HSE06@PBE predicts that ordered In₀.₅Ga₀.₅Se in #164 has a calculated energy band gap of 1.0 eV. DFT (PBEsol) gives ordered Ga₀.₈₇₅Al₀.₁₂₅P₀.₃₇₅As₀.₆₂₅ in #8 (-0.8% biaxial strain in the (001) plane) a calculated energy band gap of 0.9 eV. PBE0 gives ordered GaP₀.₂₅Sb₀.₇₅ in #25 a calculated energy band gap of 1.5 eV. optB88-vdW gives Cs₂AgBiCl₆ (cesium silver bismuth chloride) in #225 (on the lattice of Cs2AgInCl6) a calculated energy band gap of 1.6 eV. In the lab, unstrained Cs2AgBiCl6 (cubic double perovskite, Fm-3m) shows a band gap of 2.77 eV (powder, optical absorption). mBJ predicts that PdCs₂C₂ in #164 (at 1 GPa) has a calculated energy band gap of 2.0 eV. GLLB-SC gives Ag₂KPS₄ in #121 a calculated energy band gap of 2.4 eV. When it is measured, the band gap is 2.92 eV (powder, optical absorption edge). HSE06@PBE gives InBPSb in #160 a calculated energy band gap of 1.0 eV. rev-vdW-DF2 predicts that Pb3GeO4 in Cm (at 3 GPa) has a calculated energy band gap of 1.5 eV.